[LDA] Ge3Si3N8 (P-6): a = 7.791 Å, c = 2.978 Å
[PBEsol] rutile vanadium dioxide (P4₂/mnm, #136), Bi dopant on a vanadium site, 12.5% Bi: a = 4.601 Å, c = 2.925 Å, average nearest-neighbor distance at the 6-coordinate dopant site = 2.229 Å, volumetric strain based on volume per atom = 7.017 %
[r2SCAN] In₂Ga₆As₅N₃ (Pm, #6): a = 6.274 Å, cell length b = 3.726 Å, c = 12.96 Å, density = 5.836 g/cm^3, mean nearest-neighbour (NN) spacing = 2.158 Å, β (conventional cell) = 90.16 degrees
[r²SCAN+rVV10] Mo2STe3 (P3m1): a = 6.888 Å, c = 13.73 Å
[PBEsol] InAlO₃ (R3c, #161): a = 5.150 Å, c = 13.34 Å
[r2SCAN] Pd₂GeSi (Pmn2₁, #31), In dopant on a Ge site, 25% In: a = 3.451 Å, cell length b = 5.846 Å, c = 6.274 Å, average nearest-neighbor distance at the 8-coordinate dopant site = 2.771 Å, volumetric strain based on volume per atom = 2.286 %
[r2SCAN] zinc-blende ZnSe (F-43m): a = 5.665 Å, density = 5.275 g/cm^3, mean nearest-neighbour (NN) spacing = 2.453 Å, minimum distance between any two atoms = 2.453 Å [observed: a = 5.661 Å (zincblende, table headed low temperature), density 5.26 g/cm³ (cubic)]
[PBE] C54 titanium disilicide (Fddd, #70), Mn dopant on a Ti site, 1 in 12: a = 4.770 Å, cell length b = 8.215 Å, c = 8.534 Å, average nearest-neighbor distance at the 10-coordinate dopant site = 2.628 Å, volumetric strain based on volume per atom = -1.659 %
[PBE] SnSi₄C₅ (P3m1, #156), Al dopant on a Sn site, 1 in 7: a = 3.176 Å, c = 13.12 Å, average nearest-neighbor distance at the 4-coordinate dopant site = 1.978 Å, volumetric strain based on volume per atom = -1.162 %
[PBEsol] Fe2P-type palladium silicide: a = 6.480 Å, c = 3.432 Å, density = 9.616 g/cm^3, mean nearest-neighbour (NN) spacing = 2.459 Å, average bond length from Si to its 9 closest atoms = 2.528 Å [observed: a = 6.497 Å (Fe2P type (C22), Pd-rich limit), density 9.589 g/cm³ (Fe2P type, X-ray density)]
[PBEsol] K2NaCl3 (P-3m1), Rb substituting for K, 1 in 8: a = 4.254 Å, c = 10.54 Å, average nearest-neighbor distance at the 6-coordinate dopant site = 3.157 Å, volumetric strain based on volume per atom = 1.443 %
[PBE] TaMoSe₄, Cl dopant on a Se site (next to 1 Mo and 2 Ta) in a sheet, 1 in 24: a = 3.388 Å, cell length b = 5.893 Å, vertical distance between the top and bottom atoms = 3.428 Å, average nearest-neighbor distance at the 3-coordinate dopant site = 2.535 Å, per-atom area change ΔA/A_0 = -0.744 %
[PBE] tetragonal strontium molybdate: a = 5.463 Å, c = 12.19 Å, density = 4.518 g/cm^3, mean nearest-neighbour (NN) spacing = 1.923 Å, minimum distance between any two atoms = 1.784 Å [observed: a = 5.403, c = 12.041 Å (298 K, diffraction), density 4.662 g/cm³ (scheelite)]
[PBE+D3(BJ)] TaNbWS₆ (Cm, #8): a = 15.16 Å, cell length b = 3.251 Å, c = 7.015 Å, density = 6.614 g/cm^3, mean nearest-neighbour (NN) spacing = 2.435 Å, β (conventional cell) = 109.2 degrees
[PBE+D3(BJ)] tetragonal tin monoxide: a = 3.838 Å, c = 4.747 Å, density = 6.400 g/cm^3, mean nearest-neighbour (NN) spacing = 2.243 Å, mean layer spacing = 4.747 Å [observed: a = 3.796 Å (litharge type (B10)), density 6.446 g/cm³ (tetragonal, 273 K)]
[PBEsol] In₂GaAlO₆ (Cm, #8): a = 12.27 Å, cell length b = 3.200 Å, c = 5.952 Å
[LDA] delafossite PdCoO₂, Fe dopant on a Co site, 14.3% Fe: a = 2.788 Å, c = 17.52 Å, average nearest-neighbor distance at the 6-coordinate dopant site = 1.876 Å, volumetric strain based on volume per atom = 0.210 %
[r2SCAN] NaSnP (P63mc): a = 3.900 Å, c = 11.62 Å [observed: a = 3.882, c = 11.68 Å (298 K, powder XRD)]
[r2SCAN] ScCuSTe (Pmm2), Ti substituting for Sc, 1 in 8: a = 4.013 Å, cell length b = 4.770 Å, c = 4.501 Å, average nearest-neighbor distance at the 2-coordinate dopant site = 2.363 Å, volumetric strain based on volume per atom = -0.871 %
[PBEsol] CoPdNi (P-3m1), Zn substituting for Co, 12.5% Zn: a = 2.596 Å, c = 12.42 Å, average nearest-neighbor distance at the 12-coordinate dopant site = 2.578 Å, volumetric strain based on volume per atom = 0.789 %
[PBEsol] MgZnO₂ (P4/mmm, #123), Cu dopant on a Zn site, under -1.5% of biaxial strain in the (001) plane, 1 in 8: a = 2.959 Å, c = 4.318 Å, average nearest-neighbor distance at the 6-coordinate dopant site = 2.115 Å, volumetric strain based on volume per atom = 0.526 %
[PBE] β-manganese pyrovanadate: a = 6.432 Å, cell length b = 8.755 Å, c = 5.056 Å [observed: a = 6.713, b = 8.725, c = 4.969 Å (beta, monoclinic, diffraction, on the paper's own axes)]
[PBE+D3(BJ)] t-barium tetrafluorostannate: a = 4.404 Å, density = 5.223 g/cm^3, mean nearest-neighbour (NN) spacing = 2.347 Å [observed: a = 4.36, c = 11.409 Å (tetragonal, powder, precipitated and leached in water, crystallites about 7 by 21 nm, X-ray diffraction), density 5.15 g/cm³ (tetragonal, X-ray density)]
[r²SCAN+D3(BJ)] β-gallium(II) sulfide, Hg dopant on a Ga site, 25% Hg: a = 3.614 Å, c = 15.48 Å, average nearest-neighbor distance at the 4-coordinate dopant site = 2.550 Å, volumetric strain based on volume per atom = 1.805 %
[rVV10] GeSc₂Sb₂Te₇ (P3m1, #156), As dopant on a Te site (site 3 of 7), 1 in 21: a = 4.252 Å, c = 23.78 Å, average nearest-neighbor distance at the 3-coordinate dopant site = 2.680 Å, volumetric strain based on volume per atom = -1.794 %
[r2SCAN] HfTi₃Si₈ (C222, #21), As dopant on a Si site (next to 5 Si and 5 Ti), 1 in 24: a = 4.850 Å, cell length b = 8.639 Å, c = 8.345 Å, average nearest-neighbor distance at the 10-coordinate dopant site = 2.722 Å, volumetric strain based on volume per atom = 0.460 %
[PBE] CdHgSe₂ (P4̄m2, #115), under +0.5% of biaxial strain in the (001) plane: a = 4.435 Å, c = 6.181 Å
[PBE] AlGaAs2 (P4/mmm): a = 3.788 Å, c = 5.355 Å, density = 5.329 g/cm^3, mean nearest-neighbour (NN) spacing = 2.677 Å, minimum distance between any two atoms = 2.677 Å
[PBEsol] GaAlAsSb (R3m, #160): a = 4.172 Å, c = 20.50 Å
[PBE] B2 ScRu (Pm3̄m, #221): a = 3.209 Å, density = 7.335 g/cm^3, mean nearest-neighbour (NN) spacing = 2.779 Å, minimum distance between any two atoms = 2.779 Å [observed: a = 3.203 Å (CsCl type), density 7.4 g/cm³ (B2)]
[PBE+D3(BJ)] HfVS₄ (C2/m, #12): a = 12.70 Å, cell length b = 3.413 Å, c = 5.927 Å, density = 5.205 g/cm^3, mean nearest-neighbour (NN) spacing = 2.413 Å, β (conventional cell) = 117.3 degrees
[r2SCAN] CuAl2-type Zr₂Ni: a = 6.469 Å, c = 5.244 Å, density = 7.298 g/cm^3, mean nearest-neighbour (NN) spacing = 2.708 Å, minimum distance between any two atoms = 2.622 Å [observed: a = 6.483, c = 5.267 Å (CuAl2 (C16) type, 298 K), density 7.234 g/cm³ (single crystal, 293 K)]